First-principles data

According to optB88-vdW, AlPt2Fe2 in C2/m has a density of states within about 0.2 eV of the Fermi level of 0.734 states/eV per atom, a spin polarisation near the Fermi level of -44.35 % and a largest spin moment on one atom of 2.540 μB.
According to HSE06, Sn2MoS2Se4 in P-3m1 has a density of states within about 0.2 eV of the Fermi level of 0.173 states/eV per atom, a spin polarisation near the Fermi level of 94.83 % and a largest spin moment on one atom of 1.916 μB.
At the r²SCAN level, SnGa in P-6m2 shows a density of states within about 0.2 eV of the Fermi level of 0.473 states/eV per atom, a Drude plasma energy (mean over directions) of 10.84 eV, a Drude plasma energy (in the basal plane) of 10.79 eV, a Drude plasma energy (along c) of 10.95 eV, a resistivity times mean free path, ρλ (mean over directions) of 6.247 10⁻¹⁶ Ω m² and a resistivity times mean free path, ρλ (in the basal plane) of 6.365 10⁻¹⁶ Ω m².
According to PBEsol+SOC, Au7Fe in Fm-3m (remark: not the ground state) has a density of states within about 0.2 eV of the Fermi level of 0.931 states/eV per atom, a largest spin moment on one atom of 3.080 μB and a largest orbital moment on one atom, in size of 0.029 μB.
At the HSEsol level, Zn2AgAu2Ba in P-3m1 shows a density of states within about 0.2 eV of the Fermi level of 0.320 states/eV per atom.
At the r²SCAN level, AgPt8 in I4/mmm shows a density of states within about 0.2 eV of the Fermi level of 1.327 states/eV per atom.
According to PBEsol, CuAg5 in P4/mmm has a density of states within about 0.2 eV of the Fermi level of 0.269 states/eV per atom.
At the optB86b-vdW level, TiVGe in I4/mmm shows a density of states within about 0.2 eV of the Fermi level of 0.593 states/eV per atom.
According to r2SCAN+SOC, In2Pt2CdMg in P-4m2 ((001) biaxial strain, ε = -2%) has a density of states within about 0.2 eV of the Fermi level of 0.400 states/eV per atom.
According to LDA, NiPtCo4 in P6/mmm (pressurized to 3 GPa) has a density of states within about 0.2 eV of the Fermi level of 1.199 states/eV per atom, a spin polarisation near the Fermi level of -76.92 % and a largest spin moment on one atom of 1.701 μB.
According to r²SCAN, TiScBa2O6 in Fm-3m has a density of states within about 0.2 eV of the Fermi level of 0.676 states/eV per atom, a shear modulus (Hill average) of 86.70 GPa, a Young's modulus (Hill average) of 218.5 GPa, an elastic constant C11 of 274.5 GPa, an elastic constant C12 of 90.47 GPa and an elastic constant C44 of 83.32 GPa.
At the r²SCAN level, MoTaGe2Si2 in Amm2 shows a density of states within about 0.2 eV of the Fermi level of 0.263 states/eV per atom, a Drude plasma energy (mean over directions) of 4.188 eV and a resistivity times mean free path, ρλ (mean over directions) of 17.58 10⁻¹⁶ Ω m².
According to HSE06, ZnCuCa4 in P4/mmm has a density of states within about 0.2 eV of the Fermi level of 0.746 states/eV per atom.
According to HSE06+D3(BJ), SnCuS3 in R-3 (ε = -2.25% along [0001], all other strain components zero) has a density of states within about 0.2 eV of the Fermi level of 0.506 states/eV per atom.
At the HSE06 level, CuAgZr2 in P4mm shows a density of states within about 0.2 eV of the Fermi level of 0.476 states/eV per atom and a mean Fermi velocity of 5.424 10⁵ m/s.
At the r²SCAN level, cubic FeCaO3 shows a density of states within about 0.2 eV of the Fermi level of 0.180 states/eV per atom, a spin polarisation near the Fermi level of -15.69 % and a largest spin moment on one atom of 3.076 μB. In the lab, FeCaO3 (Pnma) shows an ordered moment of 3.5 μB (for Fe, the larger of two Fe moments, in a spiral model, at 15 K, by neutron diffraction, on a powder).
According to HSE06, Fe2YSiP in I4mm has a density of states within about 0.2 eV of the Fermi level of 0.304 states/eV per atom.
According to r2SCAN+rVV10, TiPtS3Te in P3m1 has a density of states within about 0.2 eV of the Fermi level of 0.230 states/eV per atom.
According to PBEsol, Ga3Ca in Pm-3m has a density of states within about 0.2 eV of the Fermi level of 0.398 states/eV per atom, a mean Fermi velocity of 9.704 10⁵ m/s, a shear modulus (Hill average) of 38.15 GPa, a Young's modulus (Hill average) of 91.69 GPa, an elastic constant C11 of 95.16 GPa and an elastic constant C12 of 29.26 GPa.
At the PBEsol level, Pd5SiAs in P4/mmm shows a density of states within about 0.2 eV of the Fermi level of 0.443 states/eV per atom, a shear modulus (Hill average) of 52.18 GPa, a Young's modulus (Hill average) of 143.2 GPa, an elastic constant C11 of 234.6 GPa, an elastic constant C12 of 170.6 GPa and an elastic constant C13 of 158.7 GPa.
According to LAK, Ru2HfP2 in I4/mmm has a density of states within about 0.2 eV of the Fermi level of 0.315 states/eV per atom.
At the HSE06 level, VZrCSi in P-3m1 shows a density of states within about 0.2 eV of the Fermi level of 0.310 states/eV per atom.
According to r²SCAN, SnGaSbTe4 in R3m has a density of states within about 0.2 eV of the Fermi level of 0.341 states/eV per atom.
At the r2SCAN+SOC level, Ga4PtCu3 in P4/mmm (keeping the Ir3PtGa4 lattice) shows a density of states within about 0.2 eV of the Fermi level of 0.323 states/eV per atom.